Relaxed structures from a DFT study of interstitial Al in RuSi (P213)

They can include metastable forms and reference structures, such as a clean host or a free molecule. Learned potentials proposed many of the starting structures, and made any amorphous part.

A periodic cell (AlRu36Si36, charge +1), relaxed in r2SCAN with forces of up to 0.16 eV/Å left:
73
Lattice="0 -4.7051 -9.4102 -9.4102 0 4.7051 -4.7051 9.4102 0" pbc="T T T"
Ru -5.218 3.012 -7.739
Si -2.723 -2.783 -7.567
Al -5.1 0.781 -6.943
Si -5.113 -4.349 -6.769
Si -5.046 5.163 -6.745
Ru -7.605 4.193 -6.607
Ru -7.55 -0.552 -6.46
Ru -2.926 -0.61 -6.496
Si -5.427 -0.923 -5.511
Ru -6.399 -3.031 -5.36
Ru -1.677 -2.94 -5.295
Ru -11.155 1.821 -5.335
Ru -6.523 1.907 -5.265
Si -3.897 -2.397 -5.154
Si -9.004 -1.919 -5.178
Si -8.969 2.806 -5.156
Si -4.276 2.825 -5.153
Si -11.298 -0.405 -4.363
Si -6.571 4.242 -4.377
Si -1.946 -0.394 -4.296
Si -11.325 4.222 -4.338
Ru -8.772 -4.098 -4.243
Ru -8.931 0.589 -4.152
Ru -4.168 0.631 -4.181
Ru -4.1 5.262 -4.184
Ru -8.778 5.084 -4.101
Si -6.785 -0.105 -3.97
Ru -5.209 -1.794 -3.078
Ru -9.968 -1.817 -2.963
Ru -5.255 7.606 -2.953
Ru -9.968 2.874 -2.908
Ru -5.248 2.929 -2.919
Si -7.413 -2.758 -2.832
Si -12.17 1.957 -2.824
Si -7.509 2.021 -2.779
Si -2.723 1.97 -2.824
Si -7.451 6.614 -2.775
Si -5.097 0.419 -1.959
Si -5.081 5.127 -1.982
Ru -2.9 -0.552 -1.871
Si -9.86 0.377 -1.948
Ru -2.846 4.159 -1.863
Si -9.802 5.081 -1.922
Ru -7.612 -0.536 -1.824
Ru -7.6 4.147 -1.767
Ru -12.281 4.166 -1.84
Ru -11.211 1.775 -0.6
Ru -6.497 1.784 -0.596
Ru -1.777 1.788 -0.626
Ru -11.153 6.512 -0.625
Ru -6.485 6.508 -0.601
Si -4.27 2.787 -0.509
Si -8.956 7.457 -0.477
Si -4.267 7.494 -0.515
Si -8.931 -1.935 -0.413
Si -8.995 2.753 -0.439
Si -6.651 9.017 0.332
Si -6.63 -0.414 0.37
Si -11.302 4.306 0.365
Si -6.598 4.301 0.38
Ru -4.055 5.288 0.407
Ru -8.844 0.551 0.523
Ru -4.14 0.575 0.463
Ru -8.796 5.266 0.559
Ru -5.243 2.893 1.704
Ru -9.945 7.606 1.717
Ru -9.929 2.916 1.754
Si -7.463 1.929 1.875
Si -12.132 6.633 1.873
Si -7.445 6.71 1.883
Si -9.792 0.41 2.727
Si -9.79 5.122 2.739
Ru -12.293 8.839 2.829
